{"compound": "tetragonal ordered ScAs0.5P0.5", "space_group": "P4/mmm", "method": "PBEsol", "G_VRH [GPa]": 61.68, "Hill Young's modulus EH [GPa]": 153.1, "frequency of the highest optical mode at Γ in the computed cell [cm^-1]": 294.6, "mixing energy relative to ScAs and ScP in the Fm-3m structure [meV/atom]": 12.12, "Poisson's ratio (Voigt–Reuss–Hill average)": 0.241, "vL (polycrystal) [km s⁻¹]": 6.489}
{"compound": "Ge3Si", "space_group": "P-4m2", "system": "+1.5% uniaxial strain along [001]", "method": "PBEsol", "G_VRH [GPa]": 52.86, "Hill Young's modulus EH [GPa]": 127.5, "stiffness matrix element C11 [GPa]": 153.5, "stiffness matrix element C12 [GPa]": 19.62, "stiffness matrix element C13 [GPa]": 44.35, "stiffness matrix element C33 [GPa]": 127.7}
{"compound": "rock-salt scandium phosphide", "space_group": "Fm-3m", "method": "PBEsol", "G_VRH [GPa]": 68.60, "Hill Young's modulus EH [GPa]": 168.9, "stiffness matrix element C11 [GPa]": 243.3, "stiffness matrix element C12 [GPa]": 35.21, "stiffness matrix element C44 [GPa]": 51.59, "frequency of the highest optical mode at Γ in the computed cell [cm^-1]": 332.0}
{"compound": "cubic ordered AlSb0.75P0.25", "space_group": "P-43m", "method": "PBE", "G_VRH [GPa]": 32.24, "Hill Young's modulus EH [GPa]": 81.08, "frequency of the highest optical mode at Γ in the computed cell [cm^-1]": 350.5, "mixing energy relative to AlSb and AlP in the F-43m structure [meV/atom]": 51.22, "Poisson's ratio (Voigt–Reuss–Hill average)": 0.258, "Vickers hardness (empirical model) [GPa]": 4.868}
{"compound": "zinc-blende AlP", "space_group": "F-43m", "system": "-1.5% biaxial strain in the (001) plane", "method": "PBEsol", "G_VRH [GPa]": 45.71, "Hill Young's modulus EH [GPa]": 117.7, "total energy per atom referenced to zero strain [meV/atom]": 3.765, "average of the two in-plane principal stresses (tension taken as positive) [GPa]": -1.990, "Poisson's ratio (Voigt–Reuss–Hill average)": 0.287}
{"compound": "rhombohedral ordered In0.5Ga0.5N", "space_group": "R-3m", "method": "PBEsol", "G_VRH [GPa]": 91.82, "Hill Young's modulus EH [GPa]": 238.8, "stiffness matrix element C11 [GPa]": 327.0, "stiffness matrix element C12 [GPa]": 169.2, "stiffness matrix element C13 [GPa]": 96.69}
{"compound": "rock-salt RbH", "space_group": "Fm-3m", "method": "PET-OMAD-S (machine-learned potential)", "G_VRH [GPa]": 9.05, "Hill Young's modulus EH [GPa]": 22.69, "stiffness matrix element C11 [GPa]": 30.85, "stiffness matrix element C12 [GPa]": 7.51, "stiffness matrix element C44 [GPa]": 7.63, "Poisson's ratio (Voigt–Reuss–Hill average)": 0.253}
{"compound": "tetragonal tantalum phosphide (TaP)", "space_group": "I4_1md", "method": "PBEsol", "G_VRH [GPa]": 132.1, "Hill Young's modulus EH [GPa]": 330.3, "stiffness matrix element C11 [GPa]": 392.6, "stiffness matrix element C12 [GPa]": 167.7, "stiffness matrix element C13 [GPa]": 138.8, "stiffness matrix element C33 [GPa]": 325.2}
{"compound": "ZB gallium arsenide", "system": "+1.5% (001) biaxial strain", "method": "PBEsol", "G_VRH [GPa]": 42.09, "Hill Young's modulus EH [GPa]": 103.8, "total energy per atom referenced to zero strain [meV/atom]": 3.288, "average of the two in-plane principal stresses (tension taken as positive) [GPa]": 1.661, "Poisson's ratio (Voigt–Reuss–Hill average)": 0.233, "experiment": "unstrained GaAs (F-43m): shear modulus 46.6 GPa; unstrained GaAs (sphalerite, F-43m): Poisson's ratio 0.29; unstrained GaAs (zincblende, F-43m): Young's modulus 120.4 GPa (isotropic polycrystal average)"}
{"compound": "monoclinic niobium diphosphide (NbP2)", "space_group": "C2/m", "method": "PBEsol", "G_VRH [GPa]": 110.4, "Hill Young's modulus EH [GPa]": 271.4, "Poisson's ratio (Voigt–Reuss–Hill average)": 0.229, "vL (polycrystal) [km s⁻¹]": 7.558, "speed of sound (shear waves, polycrystal) [km s⁻¹]": 4.483, "θD from the mean sound velocity [K]": 591.6}
{"compound": "trigonal InGaAsP3", "space_group": "P3m1", "method": "PET-OMAD-S (machine-learned potential)", "G_VRH [GPa]": 22.02, "Hill Young's modulus EH [GPa]": 59.08, "stiffness matrix element C11 [GPa]": 102.5, "stiffness matrix element C12 [GPa]": 66.62, "stiffness matrix element C13 [GPa]": 35.54, "stiffness matrix element C33 [GPa]": 87.93}
{"compound": "tetragonal KLiSe", "space_group": "P4/nmm", "method": "PBEsol", "G_VRH [GPa]": 16.24, "Hill Young's modulus EH [GPa]": 40.37, "stiffness matrix element C11 [GPa]": 53.04, "stiffness matrix element C12 [GPa]": 10.16, "stiffness matrix element C13 [GPa]": 17.59}
{"compound": "tetragonal TaRuN", "space_group": "P4/nmm", "method": "PET-OMAD-S (machine-learned potential)", "G_VRH [GPa]": 154.2, "Hill Young's modulus EH [GPa]": 395.4, "stiffness matrix element C11 [GPa]": 511.1, "stiffness matrix element C12 [GPa]": 274.3, "stiffness matrix element C13 [GPa]": 190.9, "stiffness matrix element C33 [GPa]": 420.4}
{"compound": "cubic lithium bismuthide", "method": "PET-OMAD-S (machine-learned potential)", "G_VRH [GPa]": 19.14, "Hill Young's modulus EH [GPa]": 46.67, "stiffness matrix element C11 [GPa]": 36.46, "stiffness matrix element C12 [GPa]": 23.28, "stiffness matrix element C44 [GPa]": 37.66, "Poisson's ratio (Voigt–Reuss–Hill average)": 0.219}
{"compound": "Ta2VN3", "space_group": "P-6m2", "method": "PET-OMat-S (machine-learned potential)", "G_VRH [GPa]": 215.1, "Hill Young's modulus EH [GPa]": 528.6, "stiffness matrix element C11 [GPa]": 618.0, "stiffness matrix element C12 [GPa]": 170.2, "stiffness matrix element C13 [GPa]": 147.4, "stiffness matrix element C33 [GPa]": 767.6}
{"compound": "Zr3WN4", "space_group": "Pm-3m", "method": "PET-OMat-S (machine-learned potential)", "G_VRH [GPa]": 108.1, "Hill Young's modulus EH [GPa]": 285.2, "stiffness matrix element C11 [GPa]": 513.0, "stiffness matrix element C12 [GPa]": 137.3, "stiffness matrix element C44 [GPa]": 73.42, "Poisson's ratio (Voigt–Reuss–Hill average)": 0.319}
{"compound": "tetragonal SrZnAsF", "space_group": "P4/nmm", "method": "PBEsol", "G_VRH [GPa]": 33.23, "Hill Young's modulus EH [GPa]": 84.11, "stiffness matrix element C11 [GPa]": 134.2, "stiffness matrix element C12 [GPa]": 23.58, "stiffness matrix element C13 [GPa]": 38.18}
{"compound": "D022 tantalum trialuminide", "method": "PET-OMAD-S (machine-learned potential)", "G_VRH [GPa]": 83.94, "Hill Young's modulus EH [GPa]": 205.7, "frequency of the highest optical mode at Γ in the computed cell [cm^-1]": 381.0, "Poisson's ratio (Voigt–Reuss–Hill average)": 0.225, "vL (polycrystal) [km s⁻¹]": 5.824, "speed of sound (shear waves, polycrystal) [km s⁻¹]": 3.468}
{"compound": "tetragonal HfNbC2", "space_group": "P4/nmm", "system": "(2,2) superlattice", "method": "PET-OMAD-S (machine-learned potential)", "G_VRH [GPa]": 161.6, "Hill Young's modulus EH [GPa]": 399.6, "Poisson's ratio (Voigt–Reuss–Hill average)": 0.236, "vL (polycrystal) [km s⁻¹]": 6.652, "speed of sound (shear waves, polycrystal) [km s⁻¹]": 3.909, "θD from the mean sound velocity [K]": 570.0}
{"compound": "tetragonal In2AlSb2As", "space_group": "I-4m2", "method": "PBEsol", "G_VRH [GPa]": 24.76, "Hill Young's modulus EH [GPa]": 63.73, "stiffness matrix element C11 [GPa]": 87.67, "stiffness matrix element C12 [GPa]": 23.74, "stiffness matrix element C13 [GPa]": 38.48, "stiffness matrix element C33 [GPa]": 71.92}
{"compound": "cubic niobium (Nb)", "space_group": "Im-3m", "method": "PET-OMAD-S (machine-learned potential)", "G_VRH [GPa]": 22.19, "Hill Young's modulus EH [GPa]": 63.40, "stiffness matrix element C11 [GPa]": 196.3, "stiffness matrix element C12 [GPa]": 123.0, "stiffness matrix element C44 [GPa]": 15.66, "frequency of the highest optical mode at Γ in the computed cell [cm^-1]": 216.8, "experiment": "shear modulus 37.5 GPa (bcc, polycrystal, 298 K, commercial purity), Young's modulus 110 GPa (bcc), C11 246 GPa (single crystal, 300 K), C12 134 GPa (single crystal, 298 K, adiabatic), C44 29 GPa (bcc, single crystal, 300 K, adiabatic)"}
{"compound": "antifluorite magnesium germanide", "space_group": "Fm-3m", "system": "pressure: 1.5 GPa", "method": "PBEsol", "G_VRH [GPa]": 45.26, "Hill Young's modulus EH [GPa]": 108.0, "stiffness matrix element C11 [GPa]": 120.1, "stiffness matrix element C12 [GPa]": 28.02, "stiffness matrix element C44 [GPa]": 44.75, "Poisson's ratio (Voigt–Reuss–Hill average)": 0.193, "experiment": "Mg2Ge (Fm-3m) at ambient pressure: shear modulus 46.9 GPa (single crystal, isotropic average of measured single-crystal elastic constants), C11 118 GPa (single crystal, 298 K, adiabatic), C12 23 GPa, C44 46.5 GPa"}
{"compound": "AlBN2", "space_group": "Cm", "system": "-0.5% biaxial strain in the (001) plane", "method": "rev-vdW-DF2", "G_VRH [GPa]": 94.96, "Hill Young's modulus EH [GPa]": 249.4, "total energy per atom referenced to zero strain [meV/atom]": 0.777, "average of the two in-plane principal stresses (tension taken as positive) [GPa]": -2.616, "Poisson's ratio (Voigt–Reuss–Hill average)": 0.313}
{"compound": "tetragonal Sc2GaN3", "space_group": "I4/mmm", "method": "PET-OMAD-S (machine-learned potential)", "G_VRH [GPa]": 148.5, "Hill Young's modulus EH [GPa]": 358.5, "stiffness matrix element C11 [GPa]": 408.7, "stiffness matrix element C12 [GPa]": 58.41, "stiffness matrix element C13 [GPa]": 136.2, "stiffness matrix element C33 [GPa]": 360.3}